Formula, Symmetry, System, Theory, Result, measured
ordered Ba0.5Sr0.5O, "R-3m, No. 166", -, DFT-HSE06, theoretical min. direct gap 4.27 eV; mass density 5.70 g/cm³; formation energy ΔEcp relative to the most competing phases 19 meV/atom, -
La3IrPt2Sn3, P-62m, -, linear response in PBEsol, electron-phonon coupling strength 0.22, -
KPdIO6, P312, -, r²SCAN+rVV10, mass density 4.51 g/cm³; formation energy ΔEcp relative to the most competing phases -16 meV/atom; cohesive energy of the solid 3.43 eV/atom, -
Mg3Co4Ge4, "I-43m, No. 217", -, DFT-r2SCAN, formation enthalpy -0.13 eV/atom, -
2H delafossite CuInO2, -, -, DFT-r2SCAN, constant-volume dP/dT at 300 K calculated with the r2SCAN functional 1.64 MPa/K; thermal expansion coefficient along the axis of lowest expansion at 300 K calculated with r2SCAN 2.4 ppm/°C, -
KScMo2O8, "P-3m1, No. 164", -, DFT-r2SCAN, high-frequency dielectric constant ε∞ (r2SCAN) 3.13, -
ThAs, "Fm-3m, No. 225", -, DFT-r2SCAN, magnetization M 0.00 μB/atom, -
LiVN2, "P4/nmm, No. 129", temperature: 300, Boltzmann equation in PET-OMat (on a structure that the potential relaxed and DFT didn't), "mean lattice thermal conductivity κL at 300 K (BTE, machine learning potential) 11.90 W/m·K; κL along the highest-κL direction (BTE, MLIP, 300 K) 13.10 W/m·K; lattice thermal conductivity along the least conductive direction at 300 K (BTE, machine-learned potential) 9.40 W/m·K; anisotropy factor κ_lat(max)/κ_lat(min) at T = 300 K from the BTE with MLIP force constants 1.40; mean phonon thermal conductivity κph at 300 K for isotopically pure material (Boltzmann transport, machine-learned force field) 12.00 W/m·K; mean relative phonon linewidth at 300 K (BTE, machine-learning potential) 2.7 %", -
Cs3Ni2P2, "C2/m, No. 12", -, r²SCAN+rVV10, magnetization M 0.00 μB/atom, -
WS2, "R3m, No. 160", -, HSE06+D3, theoretical min. direct gap 2.51 eV; mass density 8.20 g/cm³; formation energy ΔEcp relative to the most competing phases -910 meV/atom, "smallest direct gap = 2.06 eV (3R, 77 K, A exciton transition energy, exciton binding not added), density = 7.73 g/cm³ (3R)"
KNbCl6, "R-3, No. 148", -, G0W0@r²SCAN (with r²SCAN's spin-orbit coupling added), "theoretical G0W0+SOC direct band gap 4.56 eV; theoretical Eg,dir − Eg (G0W0+SOC) 0.15 eV", -
BiSe2, "C2/m, No. 12", -, DFT-r2SCAN, theoretical band gap 0.90 eV, -
quartz-type BPO4, -, -, DFT-r2SCAN, cell volume per atom 9.6 Å3/atom, volume = 9.48 Å³/atom (diffraction)
Ca(SCN)2, "P-4m2, No. 115", -, DFT-HSE06, theoretical min. direct gap 4.48 eV, -
BaAg2, "P6/mmm, No. 191", -, DFT-r2SCAN, mass density 6.55 g/cm³; formation energy ΔEcp relative to the most competing phases -33 meV/atom; cohesive energy of the solid 2.88 eV/atom; N(EF) 0.35 per eV per atom, -
G-phase Hf6Ni16Si7, -, -, DFT-r2SCAN, mass density 10.10 g/cm³; formation energy ΔEcp relative to the most competing phases -95 meV/atom; cohesive energy of the solid 5.80 eV/atom; N(EF) 0.50 per eV per atom, -
BaCu13, "Fm-3c, No. 226", -, DFT-r2SCAN, formation enthalpy -0.01 eV/atom, -
Li2ZnO2, "P-4m2, No. 115", -, DFT-HSE06, magnetization M 0.00 μB/atom, -
ZnBe3I4Br4, "C2, No. 5", -, G0W0@r²SCAN (with r²SCAN's spin-orbit coupling added), "theoretical G0W0+SOC direct band gap 5.87 eV; theoretical Eg,dir − Eg (G0W0+SOC) 0.25 eV", -
NaFeF3, "Cc, No. 9", -, r²SCAN+U, cell volume per atom 12.5 Å3/atom, "NaFeF3 (Cmcm): volume = 11.95 Å³/atom (300 K, diffraction)"
Rh3Te4, C2/m, -, DFT-r2SCAN, minimum directional plasma frequency 3.02 eV; largest principal plasma frequency 3.87 eV; Fermi velocity (RMS average) 5.08 10⁵ m/s; ρλ 21.6 10⁻¹⁶ Ω m²; ρ × λ (best axis) 18.1 10⁻¹⁶ Ω m²; (ρλ)_max (worst axis) 28.7 10⁻¹⁶ Ω m², -
Mg5In, "P-3m1, No. 164", -, "phonons alone in PBEsol, at 300 K", electron MFP at 300 K 18.0 nm, -
SiHBr, "C2/m, No. 12", -, r²SCAN+rVV10, formation enthalpy -0.34 eV/atom, -
La2Al2I, "P63/mmc, No. 194", -, r²SCAN+rVV10, mass density 5.19 g/cm³; formation energy ΔEcp relative to the most competing phases -47 meV/atom; cohesive energy of the solid 4.41 eV/atom; N(EF) 0.36 per eV per atom, -
rock-salt CuBr, -, -, DFT-HSE06, formation enthalpy -0.35 eV/atom, CuBr (F-43m): formation enthalpy = -104.6 kJ/mol (298 K)
Cs2Ge2Br3Cl3, "P3m1, No. 156", -, DFT-HSE06, theoretical band gap 3.83 eV, -
CaY2Te4, "P2/m, No. 10", -, r²SCAN+rVV10, magnetization M 0.00 μB/atom, -
Rh3BeH, "P4/mmm, No. 123", -, DFT-r2SCAN, bulk resistivity at room temperature 19.4 μΩ·cm, -
Nb2Ni, "I4/mcm, No. 140", -, DFT-r2SCAN, formation enthalpy -0.17 eV/atom, -
defect chalcopyrite HgIn2Se4, -, -, DFT-r2SCAN, electron DOS mass 0.13 mₑ; electron effective mass in the lightest direction 0.12 mₑ; heaviest principal electron mass 0.16 mₑ; energy separation to the next conduction band at the CBM 1.99 eV; density of states effective mass of holes mdh 1.58 mₑ; lowest hole effective mass in any crystal direction 0.71 mₑ, -
Ca2GaGe, Amm2, -, DFT-r2SCAN, mass density 3.64 g/cm³; formation energy ΔEcp relative to the most competing phases -7 meV/atom; cohesive energy of the solid 3.42 eV/atom; N(EF) 0.26 per eV per atom, -
Rb2W4O13, "P21/c, No. 14", -, a symmetry test for piezoelectricity, "largest ratio of the squared effective piezoelectric coefficient e31,f to the absolute permittivity 0.0 GPa; hydrostatic piezoelectric strain constant 0.0 pC/N; max. piezoelectric shear coefficient d_shear 0.0 pC/N; k²_max (thickness-shear mode) 0.0 %", -